Calculated properties

| Formula | Symmetry | Functional | Remark | Result | experimental value |
|---|---|---|---|---|---|
| Zr4Ru3Rh | Amm2 | r2SCAN meta-GGA | - | mass density 9.025 g/cc; mean nearest-neighbor separation 2.686 Å; length of lattice vector a 4.480 Å; cell length b 3.257 Å; c-axis lattice parameter 19.44 Å; mean Rh–neighbor distance (11 nearest neighbors) 2.945 Å | - |
| orthorhombic SrCaPt2SiGe5 | Amm2 | r2SCAN meta-GGA | - | mass density 7.616 g/cc; mean nearest-neighbor separation 2.618 Å; length of lattice vector a 6.291 Å; cell length b 6.334 Å; c-axis lattice parameter 9.949 Å; mean Sr–neighbor distance (18 nearest neighbors) 3.415 Å | - |
| hexagonal Ba2Mg6Si3 (barium magnesium silicide) | P-62m | r2SCAN meta-GGA | - | mass density 2.943 g/cc; mean nearest-neighbor separation 2.870 Å; length of lattice vector a 8.451 Å; c-axis lattice parameter 4.604 Å; mean Si–neighbor distance (5 nearest neighbors) 2.778 Å | - |
| Ag4CuPd5 | Amm2 | r2SCAN meta-GGA | - | mass density 10.98 g/cc; mean nearest-neighbor separation 2.747 Å; length of lattice vector a 3.946 Å; cell length b 3.941 Å; c-axis lattice parameter 19.98 Å; mean Cu–neighbor distance (12 nearest neighbors) 2.763 Å | - |
| InYZn | P-62m | r2SCAN meta-GGA | - | mass density 6.714 g/cc; mean nearest-neighbor separation 2.852 Å; length of lattice vector a 7.247 Å; c-axis lattice parameter 4.390 Å; mean In–neighbor distance (12 nearest neighbors) 3.151 Å | - |
| Ag2In2SeTe3 | C2 | r2SCAN meta-GGA | - | mass density 5.798 g/cc; mean nearest-neighbor separation 2.703 Å; length of lattice vector a 14.07 Å; cell length b 6.443 Å; c-axis lattice parameter 6.405 Å; cell angle beta (conventional cell) 116.5 degrees | - |
| trigonal Hf9TaNb2O3 (hafnium tantalum niobium oxide) | P-3m1 | r2SCAN meta-GGA | - | mass density 12.88 g/cc; mean nearest-neighbor separation 2.397 Å; length of lattice vector a 6.262 Å; c-axis lattice parameter 7.675 Å; mean Nb–neighbor distance (12 nearest neighbors) 3.134 Å; mean Ta–neighbor distance (12 nearest neighbors) 3.128 Å | - |
| Y4SiPTe2 | P2/m | r2SCAN meta-GGA | - | mass density 5.202 g/cc; mean nearest-neighbor separation 2.922 Å; length of lattice vector a 7.245 Å; cell length b 4.182 Å; c-axis lattice parameter 7.460 Å; cell angle beta (conventional cell) 108.9 degrees | - |
| triclinic In2Al3GaN2As4 | P1 | DFT (PBEsol) | - | mass density 5.022 g/cc; mean nearest-neighbor separation 2.151 Å; length of lattice vector a 6.532 Å; cell length b 6.532 Å; c-axis lattice parameter 6.622 Å; ⟨d_NN⟩ for Al 1.916 Å | - |
| monoclinic Sn5CdTe6 (tin cadmium telluride) | C2/m | r2SCAN meta-GGA | - | mass density 6.446 g/cc; mean nearest-neighbor separation 3.124 Å; length of lattice vector a 7.735 Å; cell length b 13.41 Å; c-axis lattice parameter 7.749 Å; cell angle beta (conventional cell) 109.5 degrees | - |
| monoclinic CuAgIn2Te4 (copper silver indium telluride) | Pm | r2SCAN meta-GGA | - | mass density 5.893 g/cc; mean nearest-neighbor separation 2.684 Å; mean Cu–neighbor distance (4 nearest neighbors) 2.604 Å; mean Ag–neighbor distance (4 nearest neighbors) 2.777 Å | - |
| monoclinic PdPt3Si4 (palladium platinum silicide) | Pm | r2SCAN meta-GGA | - | mass density 11.13 g/cc; mean nearest-neighbor separation 2.419 Å; length of lattice vector a 5.594 Å; cell length b 3.590 Å; c-axis lattice parameter 5.975 Å; cell angle beta (conventional cell) 90.11 degrees | - |
| orthorhombic Ag2GeS2Te | Cmc21 | HSE06 hybrid DFT | - | mass density 5.217 g/cc; mean nearest-neighbor separation 2.383 Å; length of lattice vector a 12.09 Å; cell length b 7.293 Å; c-axis lattice parameter 6.934 Å; mean Te–neighbor distance (4 nearest neighbors) 2.736 Å | - |
| monoclinic ordered Zr0.75Ti0.25O2 | Cm | HSE06 hybrid DFT | - | mass density 4.436 g/cc; mean nearest-neighbor separation 1.946 Å; length of lattice vector a 12.98 Å; cell length b 3.927 Å; c-axis lattice parameter 6.896 Å; cell angle beta (conventional cell) 106.9 degrees | - |
| Ag2Au2As3PO8 | Pm | r2SCAN+D3(BJ) | - | mass density 6.893 g/cc; mean nearest-neighbor separation 1.802 Å; length of lattice vector a 5.423 Å; cell length b 2.867 Å; c-axis lattice parameter 15.44 Å; cell angle beta (conventional cell) 94.61 degrees | - |
| tetragonal intermetallic VCrMoMn3 | I4/mmm | r2SCAN meta-GGA | doubtful: the cells may be in different spin or electronic states, so their differences needn't come from the stated change | mass density 6.937 g/cc; mean nearest-neighbor separation 2.638 Å; length of lattice vector a 4.262 Å; c-axis lattice parameter 19.17 Å; mean Cr–neighbor distance (8 nearest neighbors) 2.704 Å; mean Mo–neighbor distance (8 nearest neighbors) 2.704 Å | - |
| cubic Mn8Fe3NiAs4 (manganese iron nickel arsenide) | P-43m | DFT (PBEsol) | doubtful | mass density 8.839 g/cc; mean nearest-neighbor separation 2.436 Å; length of lattice vector a 5.660 Å; mean Fe–neighbor distance (8 nearest neighbors) 2.447 Å; mean Ni–neighbor distance (8 nearest neighbors) 2.463 Å | - |
| rhombohedral Cs2K2CdAsP | R3m | HSE06 hybrid DFT | - | mass density 3.123 g/cc; mean nearest-neighbor separation 3.086 Å; length of lattice vector a 5.906 Å; c-axis lattice parameter 29.70 Å; ⟨d_NN⟩ for P 2.403 Å; ⟨d_NN⟩ for As 2.492 Å | - |
| tetragonal intermetallic LaPd4AlIn | I-4m2 | r2SCAN meta-GGA | - | mass density 9.135 g/cc; mean nearest-neighbor separation 2.775 Å; length of lattice vector a 6.786 Å; c-axis lattice parameter 5.577 Å; mean In–neighbor distance (10 nearest neighbors) 2.807 Å; mean Al–neighbor distance (10 nearest neighbors) 2.807 Å | - |
| Ta4MoW3N4 | I4mm | r2SCAN meta-GGA | - | mass density 15.86 g/cc; mean nearest-neighbor separation 2.198 Å; length of lattice vector a 4.363 Å; c-axis lattice parameter 15.70 Å; ⟨d_NN⟩ for Mo 2.192 Å; ⟨d_NN⟩ for W 2.194 Å | - |
| orthorhombic intermetallic Ce4CuPt3In2 | Amm2 | r2SCAN meta-GGA | - | mass density 10.50 g/cc; mean nearest-neighbor separation 2.864 Å; length of lattice vector a 3.759 Å; cell length b 11.03 Å; c-axis lattice parameter 10.98 Å; mean Pt–neighbor distance (9 nearest neighbors) 2.981 Å | - |
| orthorhombic SnGeCSi5 | P222 | r2SCAN meta-GGA | - | mass density 3.760 g/cc; mean nearest-neighbor separation 2.175 Å; length of lattice vector a 5.268 Å; cell length b 5.355 Å; c-axis lattice parameter 5.382 Å; mean Ge–neighbor distance (4 nearest neighbors) 2.400 Å | - |
| Y8CuAu5Zn2 | I4/mmm | r2SCAN meta-GGA | - | mass density 8.659 g/cc; mean nearest-neighbor separation 3.065 Å; length of lattice vector a 5.057 Å; c-axis lattice parameter 28.35 Å; mean Au–neighbor distance (8 nearest neighbors) 3.092 Å; mean Cu–neighbor distance (8 nearest neighbors) 3.072 Å | - |
| LaB2C2 | P4/mbm | r2SCAN meta-GGA | - | mass density 5.281 g/cc; mean nearest-neighbor separation 1.796 Å; length of lattice vector a 5.393 Å; c-axis lattice parameter 3.990 Å; mean La–neighbor distance (16 nearest neighbors) 2.866 Å | a = 5.402, c = 3.959 Å (diffraction) |